Simulation summary

PBEsol0 gives stibnite Sb₂S₃ (Pnma) (+2% uniaxial strain parallel to [001]) a computed lowest direct bandgap of 2.719 eV. In experiments on unstrained Sb2S3 (Pnma), the smallest direct gap is 1.72 eV (single crystal, optical absorption).
r²SCAN gives ZnLiSBr (P3m1) a computed lowest direct bandgap of 3.073 eV.
rSCAN gives NaBrCl₂ (P6₃/mmc) a computed lowest direct bandgap of 2.121 eV.
M06-SX predicts that Ga4SeS3 (Cm) has a computed lowest direct bandgap of 2.484 eV.
TASK gives Al2AsSb (R3m) a computed lowest direct bandgap of 1.917 eV.
r2SCAN+D3(BJ) gives Al₃GaAsSb₃ (Amm2) a computed lowest direct bandgap of 0.190 eV.
evGW0@r2SCAN gives Hf₂Ba₃O₇ (I4/mmm) (under biaxial strain of +1.5% in the (100) plane) a computed lowest direct bandgap of 5.168 eV.
RS-DDH gives SnBaO₃ (Cmcm) a computed lowest direct bandgap of 4.309 eV. As measured, SnBaO3 (cubic perovskite, Pm-3m) has a smallest direct gap of 3.1 eV (single crystal, optical transmission).
LDA predicts that rock salt NaBr (Fm3̄m) (applied [110]–[001] shear of +1.12%) has a computed lowest direct bandgap of 3.797 eV. In experiments on unstrained NaBr (NaCl structure, Fm-3m), the band gap is 7.5 eV.
HSE gives TiGeO₄ (P2₁2₁2) (lattice fixed to that of SnGeO₄) a computed lowest direct bandgap of 3.672 eV.
GGA-PBEsol gives GaAl₂B₂P₅ (Cm) (+3% uniaxial strain parallel to [010]) a computed lowest direct bandgap of 0.531 eV.
DD-r2SCANH gives Sn₂SrBaS₄ (P2/m) a computed lowest direct bandgap of 2.081 eV.
GGA-PBEsol predicts that PbCaSe₂ (P4/mmm) has a computed lowest direct bandgap of 0.540 eV.
r2SCAN+rVV10 predicts that ZnBaAsI (R3̄m) has a computed lowest direct bandgap of 0.556 eV.
GGA-PBEsol gives Sn₄PbSeTe₄ (I4mm) (under biaxial strain of +3% in the (100) plane, other dimensions fixed) (remark: doubtful: the gap is so narrow that the bands may be crossed or inverted) a computed lowest direct bandgap of 0.283 eV.
HSE gives TiAuAgCs₂S₄ (C222) a computed lowest direct bandgap of 2.844 eV.
HSE predicts that SnCd₂Se₂S₂ (Fmm2) has a computed lowest direct bandgap of 2.270 eV.
r2SCAN50 predicts that ordered InSe₀.₂₅S₀.₇₅ (Cm) has a computed lowest direct bandgap of 3.695 eV.
sX-LDA predicts that BaSe3 (P-421m) (+3.6% uniaxial strain along [100], other dimensions held) has a computed lowest direct bandgap of 1.484 eV. Experimentally, unstrained BaSe3 (P-421m) has a smallest direct gap of 1.7 eV (powder, optical absorption edge).
revM11 gives Al₃In₃Sb₂As₄ (P3m1) (pressurized to 2 GPa) a computed lowest direct bandgap of 5.121 eV.
r²SCAN predicts that La₂Br₄ICl (Amm2) (applied [010]–[100] shear of +2.4%) has a computed lowest direct bandgap of 2.861 eV.
r²SCAN predicts that tetrarooseveltite (BiAsO₄) (under biaxial strain of -1.5% in the (110) plane, other dimensions fixed) has a computed lowest direct bandgap of 3.752 eV.
sX-LDA gives ordered Sc₀.₅In₀.₅N (P4̄m2) (+1.5% uniaxial strain parallel to [001]) a computed lowest direct bandgap of 2.416 eV.
GW (G0W0@r2SCAN) predicts that chalcopyrite ZnSiAs₂ (I4̄2d) (pressurized to 1.5 GPa) has a computed lowest direct bandgap of 1.644 eV. As measured, ZnSiAs2 (chalcopyrite, I-42d) at ambient pressure has a smallest direct gap of 2.12 eV (300 K, A transition, pseudodirect material).